## orthorhombic CsPbBr3 (space group Pnma)
DFT-r2SCAN results
lattice parameter a: 9.849 angstrom
cell length b: 4.612 angstrom
lattice parameter c: 16.94 angstrom
ρ$_{calc}$: 5.005 g cm⁻³
average nearest-neighbor distance ⟨d$_{NN}$⟩: 3.116 angstrom
shortest Cs–neighbor distance in the first coordination shell: 3.701 angstrom
measured: a = 8.258 Å (powder XRD, on the paper's own axes), density 4.86 g/cm³ (orthorhombic)

## YAg4In (space group F-43m)
DFT-r2SCAN results
lattice parameter a: 7.829 angstrom
ρ$_{calc}$: 8.793 g cm⁻³
average nearest-neighbor distance ⟨d$_{NN}$⟩: 2.927 angstrom

## MgZnS2 (space group Pna21), +0.5% biaxial strain in the (001) plane
DFT-r2SCAN results
lattice parameter a: 6.809 angstrom
cell length b: 7.880 angstrom
lattice parameter c: 6.337 angstrom
ρ$_{calc}$: 3.004 g cm⁻³
average nearest-neighbor distance ⟨d$_{NN}$⟩: 2.370 angstrom
shortest Mg–neighbor distance in the first coordination shell: 2.444 angstrom

## ordered Sn$_{0.5}$Ge$_{0.5}$O$_2$ (space group Pmmm), +3% uniaxial strain along [100]
DFT-HSE06 results
lattice parameter a: 3.123 angstrom
cell length b: 6.421 angstrom
lattice parameter c: 6.459 angstrom
ρ$_{calc}$: 6.547 g cm⁻³
average nearest-neighbor distance ⟨d$_{NN}$⟩: 1.945 angstrom
shortest Sn–neighbor distance in the first coordination shell: 1.969 angstrom

## Cu2 Ta3 (space group I4/mmm), at 4 GPa
DFT-r2SCAN results
lattice parameter a: 3.238 angstrom
lattice parameter c: 14.55 angstrom
ρ$_{calc}$: 14.58 g cm⁻³
average nearest-neighbor distance ⟨d$_{NN}$⟩: 2.656 angstrom
avg. 1NN shell distance (Ta site): 2.910 angstrom

## As1 S2 Sb2 (space group C2/m), at 2 GPa
r²SCAN+D3(BJ) results
lattice parameter a: 10.63 angstrom
cell length b: 3.926 angstrom
lattice parameter c: 12.18 angstrom
ρ$_{calc}$: 5.488 g cm⁻³
average nearest-neighbor distance ⟨d$_{NN}$⟩: 2.458 angstrom
shortest S–neighbor distance in the first coordination shell: 2.435 angstrom
measured: As1 S2 Sb2 (paakkonenite, C2/m) at ambient pressure: density 5.21 g/cm³

## WMo2Se2Te4 (space group P-6m2)
r²SCAN+rVV10 results
lattice parameter a: 3.451 angstrom
lattice parameter c: 21.52 angstrom
ρ$_{calc}$: 7.810 g cm⁻³
average nearest-neighbor distance ⟨d$_{NN}$⟩: 2.658 angstrom

## Al1 Lu1 (space group Pm-3m)
DFT-r2SCAN results
lattice parameter a: 3.492 angstrom
ρ$_{calc}$: 7.873 g cm⁻³
average nearest-neighbor distance ⟨d$_{NN}$⟩: 3.024 angstrom
mean bond length at the Lu site for 8-fold coordination: 3.024 angstrom

## ordered Mg$_{0.4}$Hg$_{0.2}$Zn$_{0.4}$Se (space group I-4m2), at 1.5 GPa
DFT-r2SCAN results
lattice parameter a: 4.108 angstrom
lattice parameter c: 29.36 angstrom
ρ$_{calc}$: 5.194 g cm⁻³
average nearest-neighbor distance ⟨d$_{NN}$⟩: 2.498 angstrom
shortest Hg–neighbor distance in the first coordination shell: 2.639 angstrom
first-shell Hg bond distance (max.): 2.639 angstrom

## rutile HfO$_2$, +1% biaxial strain in the (001) plane
DFT-r2SCAN results
lattice parameter a: 4.865 angstrom
lattice parameter c: 3.187 angstrom
ρ$_{calc}$: 9.269 g cm⁻³
average nearest-neighbor distance ⟨d$_{NN}$⟩: 2.083 angstrom
shortest O–neighbor distance in the first coordination shell: 2.083 angstrom
first-shell O bond distance (max.): 2.098 angstrom
measured: unstrained HfO2 (phase not stated): density 10.2 g/cm³

## Ba2BeN2 (space group I4/mmm)
DFT-r2SCAN results
lattice parameter a: 4.104 angstrom
lattice parameter c: 12.14 angstrom
ρ$_{calc}$: 5.062 g cm⁻³
average nearest-neighbor distance ⟨d$_{NN}$⟩: 2.006 angstrom
shortest N–neighbor distance in the first coordination shell: 1.543 angstrom
first-shell N bond distance (max.): 1.543 angstrom

## Co2NiSi3P6 (space group C2), -1.2% biaxial strain in the (010) plane
DFT-r2SCAN results
lattice parameter a: 11.66 angstrom
cell length b: 5.049 angstrom
lattice parameter c: 7.219 angstrom
ρ$_{calc}$: 3.767 g cm⁻³
average nearest-neighbor distance ⟨d$_{NN}$⟩: 2.172 angstrom
shortest Ni–neighbor distance in the first coordination shell: 2.173 angstrom

## Cd1 Pb1 Se2 Te2 Zn2 (space group Cm)
DFT-PBEsol results
lattice parameter a: 15.22 angstrom
cell length b: 4.249 angstrom
lattice parameter c: 6.774 angstrom
ρ$_{calc}$: 6.620 g cm⁻³
average nearest-neighbor distance ⟨d$_{NN}$⟩: 2.569 angstrom
lattice angle β of the conventional cell: 98.42 degrees

## CsI (space group P63/mmc)
DFT-HSE06 results
lattice parameter a: 5.391 angstrom
lattice parameter c: 9.486 angstrom
ρ$_{calc}$: 3.614 g cm⁻³
average nearest-neighbor distance ⟨d$_{NN}$⟩: 3.913 angstrom
measured: CsI (Pm-3m): density 4.51 g/cm³ (298 K, unactivated)

## Hf1 Se1 Te1 (space group P-3m1)
r²SCAN+D3(BJ) results
lattice parameter a: 3.846 angstrom
lattice parameter c: 13.05 angstrom
ρ$_{calc}$: 7.651 g cm⁻³
average nearest-neighbor distance ⟨d$_{NN}$⟩: 2.774 angstrom

## TaRhCu2 (space group I-4m2)
DFT-PBEsol results
lattice parameter a: 3.740 angstrom
lattice parameter c: 7.647 angstrom
ρ$_{calc}$: 12.76 g cm⁻³
average nearest-neighbor distance ⟨d$_{NN}$⟩: 2.645 angstrom

## Co2N (space group Pnnm), +2.4% biaxial strain in the (001) plane
DFT-r2SCAN results
lattice parameter a: 4.303 angstrom
cell length b: 4.663 angstrom
lattice parameter c: 2.725 angstrom
ρ$_{calc}$: 8.010 g cm⁻³
average nearest-neighbor distance ⟨d$_{NN}$⟩: 1.882 angstrom
shortest Co–neighbor distance in the first coordination shell: 1.882 angstrom
measured: Co2N (Pnnm): a = 4.606 Å (X-ray powder photographs, on the paper's own axes); unstrained Co2N (Pnnm): density 7.66 g/cm³ (X-ray density)

## O8 P2 Sr1 V1 (space group C2/m)
DFT-r2SCAN results
lattice parameter a: 7.964 angstrom
cell length b: 5.199 angstrom
lattice parameter c: 7.363 angstrom
ρ$_{calc}$: 3.590 g cm⁻³
average nearest-neighbor distance ⟨d$_{NN}$⟩: 1.644 angstrom
lattice angle β of the conventional cell: 94.58 degrees

## ordered Sn$_{0.25}$Ge$_{0.75}$S (space group Pm), -2.4% biaxial strain in the (001) plane
r²SCAN+rVV10 results
lattice parameter a: 4.325 angstrom
cell length b: 3.605 angstrom
lattice parameter c: 10.84 angstrom
ρ$_{calc}$: 4.565 g cm⁻³
average nearest-neighbor distance ⟨d$_{NN}$⟩: 2.441 angstrom
shortest Sn–neighbor distance in the first coordination shell: 2.592 angstrom

## 1T-PtSe$_2$ (space group P-3m1)
r²SCAN+D3(BJ) results
lattice parameter a: 3.728 angstrom
lattice parameter c: 5.241 angstrom
ρ$_{calc}$: 9.290 g cm⁻³
average nearest-neighbor distance ⟨d$_{NN}$⟩: 2.513 angstrom
mean bond length at the Se site for 3-fold coordination: 2.513 angstrom
measured: a = 3.732, c = 5.072 Å (CdI2 type), density 9.53 g/cm³

## O3 Zn1 Zr1 (space group Pnma)
DFT-r2SCAN results
lattice parameter a: 5.407 angstrom
cell length b: 7.930 angstrom
lattice parameter c: 5.344 angstrom
ρ$_{calc}$: 5.931 g cm⁻³
average nearest-neighbor distance ⟨d$_{NN}$⟩: 2.019 angstrom

## Au1 Mg1 N1 Ni2 (space group P4/mmm)
DFT-r2SCAN results
lattice parameter a: 3.811 angstrom
lattice parameter c: 4.135 angstrom
ρ$_{calc}$: 9.752 g cm⁻³
average nearest-neighbor distance ⟨d$_{NN}$⟩: 2.096 angstrom
mean bond length at the Mg site for 2-fold coordination: 2.067 angstrom

## Pd1 Pt1 S1 Te3 (space group P3m1)
rVV10 results
lattice parameter a: 4.030 angstrom
lattice parameter c: 10.29 angstrom
ρ$_{calc}$: 8.223 g cm⁻³
average nearest-neighbor distance ⟨d$_{NN}$⟩: 2.684 angstrom

## Ge1 O8 Zr3 (space group I-42m), +2% biaxial strain in the (110) plane
DFT-r2SCAN results
lattice parameter a: 5.027 angstrom
lattice parameter c: 10.70 angstrom
ρ$_{calc}$: 5.827 g cm⁻³
average nearest-neighbor distance ⟨d$_{NN}$⟩: 1.948 angstrom
shortest Ge–neighbor distance in the first coordination shell: 1.772 angstrom
first-shell Ge bond distance (max.): 1.791 angstrom
measured: unstrained Ge1 O8 Zr3 (I-42m): a = 5.005, c = 10.452 Å (diffraction)